Calculated properties

BeMn3O6 (R3, #146) was studied in r2SCAN meta-GGA (remark: without LO-TO splitting), where its highest-frequency Γ mode without LO–TO splitting equals 860 cm-1.

Within HSE12s, SnW4S3Se7 (P3m1, #156) (constrained to the SnPt4S3Se7 lattice) is found to have a calculated bandgap energy of 0.00 eV.

Within DFT-LDA, Si2Se (P21/m, #11) is found to have a calculated bandgap energy of 0.00 eV.

Within mTASK, ordered AlP0.25As0.5Sb0.25 (I-4, #82) is found to have a m_e* of 0.28 m₀.

Within rigid-ion Morse (force field), SrZnO2 (R-3m, #166) (remark: doubtful: it relaxed to a cell whose proportions differ from the given one's by over 8%) is found to have a volume of 19.7 Å^3/atom. Experimentally, SrZnO2 (Pnma) has a volume of 13.90 Å³/atom (diffraction).

ordered TlI0.5Cl0.5 (Amm2, #38) (+1% biaxial strain parallel to (001)) was studied in rVV10, where its volume equals 36.3 Å^3/atom.

YAsO3 (R3m, #160) was studied in r2SCAN+D3(BJ)-ATM, where its volume equals 17.2 Å^3/atom.

Sr2CAs2ClBr (Cm, #8) ([010] axis strained uniaxially by -1.5%) was studied in DFT (PBEsol), where its strain energy E_s equals 0.391 meV atom⁻¹ and its uniaxial stress (tension positive) equals -0.291 GPa.

Rb3WS4 (I-43m, #217) was studied in DFT (PBEsol), where its density of states within about 0.4 eV of the Fermi energy equals 0.541 states/eV per atom, its elastic tensor component C11 equals 41.58 GPa, its elastic tensor component C12 equals 3.84 GPa, its elastic tensor component C44 equals -4.44 GPa and its highest phonon frequency at q = 0 for the cell used in the calculation equals 426.6 cm-1.

Within r2SCAN+SOC, LaSn2 (Fd-3m, #227) is found to have a volume of 28.7 Å^3/atom.

ordered RbAgSe0.5Te0.5 (P-6m2, #187) was studied in N12, where its VRH shear modulus G equals 14.23 GPa, its VRH-averaged elastic modulus E equals 35.92 GPa, its elastic tensor component C11 equals 65.28 GPa, its elastic tensor component C12 equals 30.78 GPa, its elastic tensor component C13 equals 9.21 GPa and its elastic tensor component C33 equals 27.68 GPa.

Ca3SrNb2O9 (P-3m1, #164) was studied in EV93, where its ⟨ε_∞⟩ equals 3.836, its zero-frequency electronic refractive index (directional average) equals 1.958 and its birefringence (n_e − n_o) equals -0.178.

Within HSE06 hybrid DFT, CdIn2SiN4 (I-42m, #121) is found to have a m_e* of 0.18 m₀.

SrHOBr (P63mc, #186) was studied in HSE06 hybrid DFT, where its calculated bandgap energy equals 5.71 eV.

PdFeOTe (P4/nmm, #129) (at p = 4.5 GPa) was studied in N12-SX, where its magnetic moment equals 0.90 μB/atom.

Pb2HgSTe2 (P-3m1, #164) was studied in r2SCAN meta-GGA, where its volume equals 29.9 Å^3/atom.

Within r2SCAN+rVV10, BaSrAg (I4mm, #107) is found to have a ΔH_f of -0.15 eV per atom.

ScPdAg (Cmcm, #63) was studied in DFT (PBEsol), where its ΔH_f equals -0.62 eV per atom.

SbTaO4 (I41/a, #88) was studied in HSE06 hybrid DFT (remark: without LO-TO splitting), where its highest-frequency Γ mode without LO–TO splitting equals 808 cm-1.

Cd4HgZnS6 (P3m1) was studied in DFT (PBEsol), where its volume equals 23.9 Å^3/atom.

Within DFT-LDA, Mg3Zn3Y4Mn2 (I4/mmm) (remark: doubtful: it includes the strain energy of another functional's geometry) is found to have a formation energy referenced to the P4/mmm phases of Mg3Y2Mn and Zn3Y2Mn of 30.44 meV atom⁻¹.

GeO2 (Fddd) was studied in DSH, where its calculated bandgap energy equals 5.81 eV. Experimentally, GeO2 (rutile, P42/mnm) has a band gap of 4.6 eV.

Within r2SCAN meta-GGA, Hf3Mo2Pd (P4/mmm, #123) is found to have an electrical resistivity at 300 K of 28.9 micro-ohm cm.

Within r2SCAN meta-GGA, Mg3InGe8 (R-3m, #166) (remark: without LO-TO splitting) is found to have a highest-frequency Γ mode without LO–TO splitting of 262 cm-1.